Computed values

Task: estimate the GGA-PBEsol result for tetragonal NaLaSn₂O₆ [P4/mmm].
Answer: formation enthalpy -2.19 eV/atom

Task: estimate the SevenNet-0 (machine-learned potential) result for monoclinic Co₂NiPdGeSi₃ [Pm] (2 + 2 superlattice).
Answer: formation enthalpy -0.51 eV/atom

Q: What does DFT-LDA give for an isolated sheet of MoSSe?
A: The calculated Eg^dir is 1.677 eV.

Q: What does GGA-PBEsol give for hexagonal CrSiMo₂N₄ [P6̄m2] (1 + 1 superlattice)?
A: The calculated band gap is 0.00 eV.

Task: estimate the GGA-PBEsol result for trigonal ordered CdTe₀.₂₅S₀.₂₅Se₀.₅ [P3m1] (1 + 1 superlattice).
Answer: ρ_calc 5.534 g/cm³, ⟨dNN⟩ 2.618 Å, unit cell dimension a 4.332 Å, lattice parameter c 14.16 Å, mean bond length at the S site for 4-fold coordination 2.577 Å and mean bond length at the Te site for 4-fold coordination 2.767 Å

Q: What does GGA-PBE give for FeMo [Pm-3m] (1 + 1 superlattice)?
A: The volume per atom is 13.6 A^3/atom.

Q: What does optB88-vdW give for rhombohedral distrontium nitride [R3̄m]?
A: The formation enthalpy is -0.74 eV/atom.

Q: What does GGA-PBEsol give for orthorhombic AgCu₃Ni₂Sn₂ [Pmm2]?
A: The formation enthalpy is -0.02 eV/atom.

Q: What does DFT-LDA give for Nb2Re [Fmmm] (remark: doubtful: it includes the strain energy of another functional's geometry)?
A: The formation enthalpy is -0.11 eV/atom.

Task: estimate the r2SCAN+D3(BJ) result for an isolated sheet of cadmium dibromide (two layers, turned 180°, Br over Br).
Answer: unit cell dimension a 3.982 Å, ⟨dNN⟩ 2.785 Å, out-of-plane distance between the outermost atoms 10.15 Å and center-to-center interlayer distance 7.002 Å

Task: estimate the LAK result for orthorhombic WMo₂ [Fmmm].
Answer: D(E) averaged from about 0.4 eV below to about 0.4 eV above EF 0.499 states/eV per atom

Q: What does r²SCAN give for tetragonal ordered Ba₀.₅Sr₀.₅TiO₃ [P4/mmm] (1 + 1 superlattice)?
A: The average electron effective mass is 0.62 m0.

Q: What does PBE+D3(BJ) give for aluminium arsenide?
A: The volume per atom is 22.8 A^3/atom.
As measured, it has a volume of 22.67 Å³/atom (diffraction).

Q: What does GGA-PBEsol give for Zn4S2TeSe [P-4m2] (1 + 1 superlattice)?
A: The average electron effective mass is 0.13 m0.

Task: estimate the GFN1-xTB (tight binding) result for rhombohedral ordered AlAs₀.₅P₀.₅ [R3m] (1 + 1 superlattice).
Answer: Debye temperature ΘD from the average sound velocity 393.8 K

Task: estimate the GGA-PBE result for PdPtBiSn [P3m1] (1 + 1 superlattice).
Answer: formation enthalpy -0.40 eV/atom